Relaxed structures from a DFT study of vanadium (V, which isn't a vacancy) on Si's site in Si2ON2 (Cmc21)

They can include metastable forms and reference structures, such as a clean host or a free molecule. Learned potentials proposed many of the starting structures, and made any amorphous part.

A periodic cell (N32O16Si31V, charge -1, net moment 2 μB), relaxed in DD-RSH-CAM with forces of up to 0.18 eV/Å left:
80
Lattice="8.8846 -5.5009 0 -8.8846 -5.5009 0 0 -5.5009 -9.712" pbc="T T T"
Si 2.941 -12.919 -9.707
Si -1.577 -10.193 -9.699
Si 1.59 -10.214 -9.706
Si 7.171 -10.129 -9.679
Si 2.81 -7.444 -9.709
O -4.504 -12.583 -9.563
O 4.504 -12.533 -9.592
O 0.005 -9.951 -9.497
O -0.254 -15.125 -9.398
N 2.507 -8.98 -8.956
N 2.694 -14.363 -8.9
N -2.006 -11.685 -8.94
N 1.99 -11.698 -8.948
N 6.923 -11.669 -8.933
N -2.46 -8.921 -8.934
N 6.182 -8.931 -8.944
N 1.893 -6.298 -8.92
Si 1.592 -11.857 -7.287
Si -1.565 -11.835 -7.287
Si -5.936 -9.071 -7.27
Si -2.825 -9.067 -7.258
Si 2.834 -9.085 -7.276
Si 5.951 -9.06 -7.26
Si -1.564 -6.29 -7.273
Si 1.58 -6.339 -7.288
O 0.007 -12.128 -7.105
O 4.397 -9.332 -6.965
O -0.004 -6.529 -6.992
O -4.374 -9.348 -6.949
N -2.47 -13.072 -6.513
N 2.487 -13.093 -6.506
N 1.951 -10.35 -6.527
N -6.858 -10.34 -6.532
N -1.918 -10.327 -6.517
N 6.87 -10.31 -6.513
N -2.434 -7.566 -6.51
N 2.437 -7.602 -6.504
Si 1.599 -10.206 -4.852
Si -6.013 -7.459 -4.858
Si -2.855 -7.432 -4.853
Si 2.878 -7.447 -4.867
Si -1.571 -4.678 -4.861
Si 1.594 -4.707 -4.878
Si -1.547 -10.18 -4.847
Si 6.031 -7.422 -4.848
O 4.455 -7.161 -4.657
O 0.012 -4.445 -4.687
O 0.024 -9.922 -4.628
O -4.433 -7.198 -4.64
N -1.976 -11.663 -4.082
N 1.963 -11.725 -4.134
N -6.422 -8.953 -4.096
N -2.436 -8.919 -4.083
N 2.509 -8.941 -4.125
N 6.461 -8.909 -4.083
N -1.988 -6.164 -4.082
N 1.988 -6.195 -4.09
Si 2.893 -9.099 -2.456
Si -7.288 -6.329 -2.459
Si -2.88 -9.073 -2.43
Si 1.587 -6.355 -2.426
Si -1.578 -6.331 -2.42
Si 7.321 -6.309 -2.416
Si -2.829 -3.564 -2.424
Si 2.845 -3.59 -2.431
O -4.456 -9.333 -2.253
O 0.008 -12.065 -2.241
O 4.484 -9.297 -2.242
O 0 -6.602 -2.24
N 2.03 -10.361 -1.811
N -6.462 -7.619 -1.669
N -2.48 -7.58 -1.654
N 2.473 -7.609 -1.658
N 6.484 -7.593 -1.65
N 1.979 -4.859 -1.662
N -1.965 -4.835 -1.651
N -2.037 -10.342 -1.648
V 1.463 -10.081 0
Si -2.945 -7.414 0.001
Si -2.831 -1.918 -0.001

A periodic cell (N32O16Si31V, charge -2, net moment 3 μB), relaxed in DD-RSH-CAM with forces of up to 0.19 eV/Å left:
80
Lattice="8.8846 -5.5009 0 -8.8846 -5.5009 0 0 -5.5009 -9.712" pbc="T T T"
Si -2.996 -12.9 -9.695
Si -1.566 -10.192 -9.677
Si 1.609 -10.233 -9.702
Si -2.835 -7.412 -9.696
O -4.538 -12.509 -9.59
O 4.505 -12.512 -9.636
Si 7.125 -10.089 -9.591
O 0.019 -9.958 -9.473
O -0.404 -15.03 -9.089
N 1.993 -11.725 -8.957
N 2.549 -9.009 -8.961
N -2.018 -11.688 -8.926
N 6.88 -11.657 -8.898
N -6.134 -8.891 -8.919
N -2.459 -8.919 -8.917
N 6.034 -8.928 -8.928
N 1.811 -6.377 -8.936
Si 1.593 -11.878 -7.297
Si -1.559 -11.834 -7.276
Si -5.939 -9.097 -7.308
Si 2.82 -9.084 -7.269
Si -1.577 -6.277 -7.252
Si 1.547 -6.328 -7.322
Si -2.834 -9.067 -7.239
Si 5.908 -9.041 -7.228
O 0.007 -12.141 -7.096
O -4.373 -9.365 -6.917
O 4.37 -9.321 -6.873
O -0.029 -6.516 -6.943
N -2.47 -13.057 -6.491
N 2.492 -13.111 -6.518
N -6.844 -10.359 -6.532
N 1.936 -10.362 -6.538
N -1.908 -10.323 -6.499
N 6.829 -10.303 -6.492
N -2.442 -7.565 -6.489
N 2.413 -7.598 -6.513
Si 1.612 -10.221 -4.853
Si -6.018 -7.491 -4.872
Si 2.882 -7.459 -4.884
Si -1.567 -4.674 -4.855
Si 1.602 -4.732 -4.892
Si -1.53 -10.167 -4.828
Si -2.862 -7.431 -4.835
Si 6.04 -7.403 -4.822
O 4.46 -7.141 -4.656
O 0.018 -4.456 -4.69
O 0.04 -9.903 -4.607
O -4.441 -7.205 -4.623
N 1.934 -11.766 -4.17
N -6.412 -8.984 -4.102
N 2.549 -8.96 -4.147
N -2.422 -8.911 -4.057
N 6.501 -8.888 -4.07
N -1.999 -6.156 -4.063
N 1.984 -6.217 -4.094
N -1.96 -11.645 -4.046
Si 2.944 -9.11 -2.466
Si -7.239 -6.33 -2.468
Si -2.875 -9.066 -2.402
Si 1.592 -6.377 -2.43
Si -1.575 -6.327 -2.403
Si 7.356 -6.272 -2.372
Si 2.848 -3.612 -2.434
Si -2.776 -3.534 -2.409
O -4.449 -9.352 -2.253
O 4.543 -9.228 -2.251
O 0.042 -11.993 -2.2
O -0.001 -6.624 -2.236
N 2.188 -10.417 -1.873
N -6.47 -7.656 -1.681
N 2.477 -7.622 -1.675
N 1.978 -4.88 -1.664
N -2.016 -10.309 -1.595
N -2.491 -7.566 -1.632
N 6.544 -7.577 -1.62
N -1.942 -4.825 -1.635
V 1.306 -10.066 -0.06
Si 2.947 -7.468 -0.002
Si 2.783 -1.94 -0.003

A periodic cell (N32O16Si31V, charge -3, net moment 4 μB), relaxed in DD-RSH-CAM with forces of up to 0.19 eV/Å left:
80
Lattice="8.8846 -5.5009 0 -8.8846 -5.5009 0 0 -5.5009 -9.712" pbc="T T T"
O -0.358 -14.295 -9.677
Si -2.909 -12.967 -9.69
Si 2.92 -12.978 -9.686
Si -1.583 -10.19 -9.681
Si 1.598 -10.232 -9.681
Si -2.835 -7.366 -9.684
Si 2.829 -7.448 -9.682
V 1.109 -15.566 -9.65
O -4.471 -12.632 -9.555
O 4.485 -12.536 -9.592
O 0.006 -9.957 -9.484
N -2.019 -11.681 -8.925
N 1.988 -11.716 -8.929
N 6.897 -11.627 -8.901
N 2.525 -9.011 -8.932
N 6.186 -8.987 -8.94
N -6.19 -8.893 -8.893
N -2.458 -8.908 -8.925
N 1.948 -6.341 -8.875
Si 1.589 -11.881 -7.275
Si -1.571 -11.843 -7.28
Si -5.95 -9.096 -7.295
Si -2.835 -9.059 -7.253
Si 2.838 -9.102 -7.251
Si 5.954 -9.083 -7.278
Si -1.561 -6.285 -7.28
Si 1.59 -6.345 -7.292
O 0 -12.118 -7.071
O -0.002 -6.527 -6.958
O -4.377 -9.34 -6.923
O 4.403 -9.342 -6.928
N -2.472 -13.085 -6.506
N 2.464 -13.124 -6.486
N -6.836 -10.364 -6.495
N 1.965 -10.378 -6.503
N -1.933 -10.331 -6.512
N 6.875 -10.311 -6.489
N -2.423 -7.568 -6.494
N 2.415 -7.631 -6.47
Si 1.605 -4.73 -4.859
Si -1.554 -10.194 -4.841
Si 1.607 -10.235 -4.824
Si -6.022 -7.484 -4.846
Si 2.867 -7.482 -4.842
Si -2.855 -7.438 -4.846
Si 6.028 -7.434 -4.842
Si -1.567 -4.684 -4.845
O 0.018 -4.461 -4.664
O 0.022 -9.95 -4.631
O -4.436 -7.213 -4.645
O 4.449 -7.189 -4.65
N 1.975 -11.75 -4.115
N -1.999 -11.668 -4.075
N -6.421 -8.974 -4.07
N 2.501 -8.966 -4.092
N -2.432 -8.923 -4.086
N 6.472 -8.911 -4.063
N -2.002 -6.165 -4.064
N 1.995 -6.214 -4.068
Si -2.867 -9.085 -2.422
Si 2.866 -9.135 -2.399
Si 1.592 -6.37 -2.403
Si -7.289 -6.331 -2.418
Si -1.586 -6.334 -2.4
Si 7.331 -6.298 -2.399
Si 2.849 -3.6 -2.403
Si -2.835 -3.549 -2.397
O 0.005 -12.154 -2.329
O -4.449 -9.353 -2.257
O -0.005 -6.58 -2.253
O 4.483 -9.298 -2.24
N 2.024 -10.39 -1.791
N -1.999 -10.325 -1.664
N -2.504 -7.575 -1.661
N 2.483 -7.607 -1.655
N -6.456 -7.64 -1.645
N 6.477 -7.577 -1.63
N 1.983 -4.873 -1.639
N -1.969 -4.829 -1.636
Si -1.432 -10.012 -0.002

A periodic cell (N32O16Si31V, charge -3), relaxed in DD-RSH-CAM with forces of up to 0.15 eV/Å left:
80
Lattice="8.8846 -5.5009 0 -8.8846 -5.5009 0 0 -5.5009 -9.712" pbc="T T T"
Si -1.292 -15.584 -9.666
Si -2.88 -12.995 -9.674
Si 2.902 -12.955 -9.694
Si -1.6 -10.207 -9.675
Si 1.581 -10.2 -9.687
Si -2.854 -7.407 -9.676
Si 2.821 -7.396 -9.678
O 4.463 -12.582 -9.624
O -4.456 -12.691 -9.499
O -0.013 -9.952 -9.487
N -2.519 -14.479 -8.91
N 2.632 -14.37 -8.884
N -6.966 -11.735 -8.929
N -2 -11.703 -8.914
N 1.995 -11.682 -8.928
N 6.835 -11.693 -8.874
N -2.494 -8.953 -8.913
N 2.478 -8.958 -8.935
Si -1.567 -11.859 -7.265
Si 1.598 -11.85 -7.273
Si -5.978 -9.083 -7.281
Si 2.846 -9.065 -7.268
Si 6 -9.11 -7.273
Si -1.572 -6.321 -7.282
Si 1.552 -6.301 -7.325
Si -2.852 -9.085 -7.238
O 0.013 -12.113 -7.069
O 4.419 -9.326 -7.002
O -0.011 -6.586 -6.966
O -4.406 -9.358 -6.938
N -2.445 -13.113 -6.488
N 2.477 -13.093 -6.483
N -1.952 -10.359 -6.492
N 6.866 -10.354 -6.464
N -6.876 -10.337 -6.492
N 1.972 -10.343 -6.508
N -2.424 -7.608 -6.467
N 2.436 -7.58 -6.504
Si 2.867 -7.45 -4.862
Si 1.589 -4.712 -4.851
Si -1.561 -10.214 -4.822
Si 1.601 -10.213 -4.832
Si -6.016 -7.469 -4.837
Si -2.851 -7.469 -4.822
Si 6.033 -7.455 -4.831
Si -1.579 -4.712 -4.827
O 4.453 -7.183 -4.656
O 0.016 -9.949 -4.634
O -4.432 -7.218 -4.623
O 0.003 -4.458 -4.637
N -1.982 -11.699 -4.06
N 1.983 -11.722 -4.108
N -6.429 -8.955 -4.065
N -2.44 -8.955 -4.053
N 2.493 -8.939 -4.108
N 6.449 -8.939 -4.054
N 1.997 -6.195 -4.069
N -1.999 -6.193 -4.048
Si -2.849 -9.125 -2.378
Si 2.858 -9.105 -2.416
Si -1.595 -6.354 -2.386
Si -7.287 -6.317 -2.412
Si 1.581 -6.346 -2.406
Si 7.335 -6.324 -2.377
Si -2.847 -3.571 -2.389
Si 2.864 -3.583 -2.399
O 0.017 -12.154 -2.298
O -0.008 -6.559 -2.251
O -4.444 -9.371 -2.237
O 4.463 -9.294 -2.239
N 2.011 -10.359 -1.776
N 2.463 -7.591 -1.657
N -1.989 -10.371 -1.622
N -6.422 -7.605 -1.649
N -2.506 -7.596 -1.646
N 6.486 -7.613 -1.62
N -1.997 -4.856 -1.625
N 1.973 -4.845 -1.643
O -0.236 -8.793 -0.355
V 1.075 -9.904 -0.015

A periodic cell (N32O16Si31V, charge -2, net moment 1 μB), relaxed in DD-RSH-CAM:
80
Lattice="8.8846 -5.5009 0 -8.8846 -5.5009 0 0 -5.5009 -9.712" pbc="T T T"
Si -1.424 -15.562 -9.695
Si -2.9 -12.964 -9.681
Si 2.905 -12.947 -9.688
Si -1.587 -10.198 -9.682
Si 1.586 -10.206 -9.689
Si -2.834 -7.399 -9.686
Si 2.819 -7.423 -9.682
O 4.477 -12.602 -9.566
O -4.472 -12.665 -9.508
O -0.003 -9.954 -9.49
N 2.58 -14.37 -8.878
N -2.007 -11.688 -8.918
N 1.998 -11.685 -8.926
N 6.904 -11.657 -8.91
N 2.483 -8.965 -8.932
N 6.315 -8.958 -8.911
N -2.462 -8.927 -8.918
N 1.916 -6.261 -8.908
Si 1.59 -11.853 -7.272
Si -1.572 -11.847 -7.268
Si -5.978 -9.081 -7.27
Si -2.845 -9.075 -7.25
Si 2.847 -9.081 -7.262
Si 5.985 -9.092 -7.263
Si -1.564 -6.307 -7.276
Si 1.571 -6.331 -7.29
O 0.006 -12.116 -7.077
O -4.404 -9.349 -6.975
O 4.415 -9.339 -6.989
O -0.004 -6.573 -6.971
N -2.457 -13.098 -6.492
N 2.475 -13.096 -6.485
N 1.967 -10.351 -6.506
N -6.879 -10.342 -6.498
N -1.951 -10.344 -6.498
N 6.879 -10.335 -6.479
N -2.436 -7.586 -6.487
N 2.443 -7.597 -6.49
Si -1.559 -10.203 -4.83
Si 1.596 -10.212 -4.835
Si -6.016 -7.468 -4.839
Si -2.855 -7.453 -4.832
Si 2.873 -7.455 -4.848
Si 6.031 -7.447 -4.832
Si -1.576 -4.702 -4.832
Si 1.588 -4.713 -4.848
O 0.016 -9.94 -4.63
O -4.434 -7.209 -4.629
O 4.454 -7.179 -4.643
O 0.006 -4.453 -4.644
N -1.976 -11.691 -4.069
N 1.975 -11.724 -4.11
N -6.428 -8.956 -4.07
N -2.441 -8.942 -4.067
N 2.493 -8.945 -4.1
N 6.449 -8.933 -4.059
N -1.994 -6.185 -4.056
N 1.994 -6.198 -4.068
Si -2.861 -9.105 -2.397
Si 2.87 -9.103 -2.42
Si 1.583 -6.351 -2.405
Si -7.286 -6.329 -2.428
Si -1.588 -6.348 -2.393
Si 7.321 -6.32 -2.392
Si -2.845 -3.572 -2.396
Si 2.859 -3.589 -2.405
O 0.012 -12.106 -2.246
O -4.448 -9.354 -2.24
O 4.466 -9.306 -2.231
O -0.004 -6.576 -2.237
N 2.014 -10.365 -1.776
N -2.021 -10.37 -1.636
N -6.437 -7.613 -1.649
N -2.496 -7.592 -1.642
N 2.472 -7.597 -1.648
N 6.476 -7.604 -1.63
N 1.979 -4.853 -1.643
N -1.987 -4.85 -1.631
O -0.242 -8.97 -0.26
V 1.231 -10.02 -0.011
